DFT results

Q: What does the study of a defect (r²SCAN, against HSE06's band edges, with one trapped carrier's self-interaction removed) give for K on Ba's site in Ba4HfO6 [R-3c]?
A: The dopant's formation energy in mid-gap is -1.33 eV.

Q: What does r²SCAN+rVV10 give for LaMg3Ag2 [P6/mmm]?
A: The bulk modulus is 56 GPa.

Q: What does r²SCAN+U give for YCoW2O8 [P-1]?
A: The shear modulus is 70 GPa and the Young's modulus is 183 GPa.

Task: estimate the r2SCAN result for SrRh2Si9 [C2/c].
Answer: volume 17.1 Å³ per atom

Q: What does HSE06 give for rhombohedral CdAlAsSe [#160]?
A: The theoretical least direct gap is 1.96 eV and the theoretical band gap with spin-orbit coupling is 1.84 eV.

Q: What does r2SCAN give for the (312) surface of tetragonal Hf<sub>2</sub>Al [#140]?
A: The surface energy is 2.01 J/m².

Task: estimate the r2SCAN result for the (001) surface of orthorhombic Y<sub>2</sub>ScRu [#62].
Answer: surface energy 1.23 J/m²

Task: estimate the Boltzmann equation in PET-OMat, on a structure that the potential relaxed and DFT didn't result for MgIrF6 [R-3] (temperature: 300) (remark: without scattering by spins).
Answer: lattice thermal conductivity along b at 300 K by the Boltzmann equation in a learned potential 5.34 W/(m K) and lattice thermal conductivity along c at 300 K by the Boltzmann equation in a learned potential 7.64 W/(m K)

Q: What does an optimally tuned hybrid (PBE-based) give for Hf7ZrO16 [I-4m2]?
A: The tuned share of exact exchange at short range is 27.0 % and the spread of the Wannier function that it's tuned on is 1.13 Å².

Q: What does r²SCAN+rVV10 give for triclinic Ga<sub>15</sub>WSe<sub>40</sub> [#1] (remark: the magnetic order is undecided)?
A: The net moment is 0.05 μB per atom.

Q: What does an optimally tuned hybrid (PBE-based) give for lakargiite (CaZrO<sub>3</sub>)?
A: The tuned share of exact exchange at short range is 26.1 % and the spread of the Wannier function that it's tuned on is 1.19 Å².

Task: estimate the r²SCAN+rVV10 result for rhombohedral Cs<sub>3</sub>AgSe<sub>2</sub> [#167].
Answer: net moment 0.00 μB per atom

Q: What does G0W0@r²SCAN give for LiNbO3-type LiTaO<sub>3</sub> (start: r²SCAN)?
A: The least direct gap by G0W0 from r2SCAN is 5.92 eV and the excess of the least direct gap over the band gap by G0W0 from r2SCAN is 0.03 eV.
Experimentally, it has a smallest direct gap of 4.9 eV (298 K).

Task: estimate the r²SCAN+rVV10 result for monoclinic Sb<sub>2</sub>OF<sub>8</sub> [#13].
Answer: shear modulus 12 GPa and Young's modulus 31 GPa

Task: estimate the r²SCAN+rVV10 result for the (001) surface of LaPSe4 [P21/m].
Answer: semilocal electron affinity 4.64 eV and semilocal ionisation energy 6.06 eV

Q: What does r2SCAN give for interstitial F (F<sub>i</sub>) in triclinic Ni<sub>7</sub>PtSi<sub>8</sub> [#2] (remark: with the framework broken)?
A: The binding energy of one added F atom is 0.02 eV.

Q: What does r²SCAN+rVV10 give for Y2CuSi [Amm2]?
A: The density is 5.09 g/cm³, the energy above competing phases is 16 meV/atom, the cohesive energy is 5.01 eV/atom and the states at Fermi level is 0.69 per eV per atom.

Task: estimate the HSE06 result for orthorhombic Ge<sub>2</sub>ON<sub>2</sub> [#36].
Answer: volume 13.9 Å³ per atom
Experiment gives it a volume of 13.68 Å³/atom (diffraction).

Task: estimate the r²SCAN+rVV10 result for the (010) surface of orthorhombic K<sub>2</sub>GeAs<sub>2</sub> [#72].
Answer: semilocal electron affinity 1.91 eV and semilocal ionisation energy 3.00 eV

Task: estimate the HSE06 result for perovskite BiInO<sub>3</sub> [#33] (remark: with spin-orbit coupling).
Answer: energy above competing phases 53 meV/atom

Task: estimate the r2SCAN result for the (10-12) surface of Zr2Te [P63/mmc].
Answer: surface energy 1.26 J/m²

Q: What does r²SCAN+rVV10 give for hexagonal ordered VSe<sub>1.5</sub>S<sub>0.5</sub> [#187] (remark: the magnetic order is undecided)?
A: The largest atomic moment is 1.02 μB, the magnetisation is 0.00 T, the size of the spin polarisation at Fermi level is 18 % and the lead of parallel spins over the best other order is -1 meV per magnetic atom.

Task: estimate the HSE06 result for trigonal Al<sub>3</sub>SiCN<sub>3</sub> [#156].
Answer: theoretical least direct gap 5.03 eV

Task: estimate the r2SCAN result for triclinic InSiS<sub>3</sub> [#1].
Answer: shear modulus 14 GPa and Young's modulus 35 GPa